crystal  space group  case  theory  remark  result  lab value
alpha-quartz GeO₂  -  under biaxial strain of +3% in the (0001) plane  r2SCAN  -  lowest optical phonon at the zone centre (negative if imaginary) 110.2 cm⁻¹; mean electronic relative permittivity 2.875; long-wavelength refractive index (mean over directions) 1.696; birefringence (extraordinary less ordinary index) 0.010  unstrained GeO2 (P42/mnm): electronic permittivity 4.1 (in the basal plane); unstrained GeO2 (hexagonal, P3121): size of the birefringence 0.04; unstrained GeO2 (quartz, P3121): refractive index 1.735
Sb₄AlNAs₄  I-4  -0.5% [110] uniaxial strain  PET-OMAD-S (machine-learned potential)  doubtful: the cells may differ in a second way, such as a distortion that only some of them made, so their differences needn't come from the stated change  lowest optical phonon at the zone centre (negative if imaginary) 51.99 cm⁻¹  -
Nb₄CN  I-4m2  -  PBEsol  -  lowest optical phonon at the zone centre (negative if imaginary) 153.5 cm⁻¹  -
D022 VPd₃  I4/mmm  -  vdW-DF2  -  lowest optical phonon at the zone centre (negative if imaginary) 116.6 cm⁻¹  -
Hf₂PSe₂  R-3m  -  optB88-vdW  -  lowest optical phonon at the zone centre (negative if imaginary) 77.01 cm⁻¹  -
SrRu₂S₄O₂  C2  under biaxial strain of +1% in the (001) plane  PBEsol  -  lowest optical phonon at the zone centre (negative if imaginary) 44.75 cm⁻¹  -
RuPSe  P2₁/c  at 12 GPa  optPBE-vdW  -  lowest optical phonon at the zone centre (negative if imaginary) 134.6 cm⁻¹  -
AgScO₂  R-3m  -  r2SCAN  -  lowest optical phonon at the zone centre (negative if imaginary) -335.5 cm⁻¹  -
Cs4Zn2SnSi  Amm2  -  PET-OMat-S (machine-learned potential)  -  lowest optical phonon at the zone centre (negative if imaginary) 31.78 cm⁻¹  -
Fe₂NiPd  Cmmm  -  PBEsol  -  lowest optical phonon at the zone centre (negative if imaginary) 122.3 cm⁻¹  -
Sn₆SiC  P3m1  under biaxial strain of +0.75% in the (0001) plane  PET-OMat-S (machine-learned potential)  -  lowest optical phonon at the zone centre (negative if imaginary) 15.27 cm⁻¹  -
VNO₂F₆  Cmmm  at 3 GPa  PET-OMat-S+D3(BJ) (machine-learned potential)  -  lowest optical phonon at the zone centre (negative if imaginary) 36.57 cm⁻¹  -
B₂S₃  Cmc2₁  +1% [100] uniaxial strain  r2SCAN+D3(BJ)  -  lowest optical phonon at the zone centre (negative if imaginary) 162.9 cm⁻¹; mean electronic relative permittivity 6.748; long-wavelength refractive index (mean over directions) 2.598  -
Ir₂Si  Fm-3m  -  PET-OMat-S (machine-learned potential)  -  lowest optical phonon at the zone centre (negative if imaginary) 135.9 cm⁻¹  -
ScAs₃Se₄Te₂  Cm  lattice parameters set to ScSb₃Se₄Te₂ values  MACE-MPA-0+D3(BJ) (machine-learned potential)  -  lowest optical phonon at the zone centre (negative if imaginary) -47.65 cm⁻¹  -
Sn₃SeS₅  P3m1  under biaxial strain of -0.75% in the (0001) plane  HSE06+D3(BJ)  -  lowest optical phonon at the zone centre (negative if imaginary) 26.16 cm⁻¹  -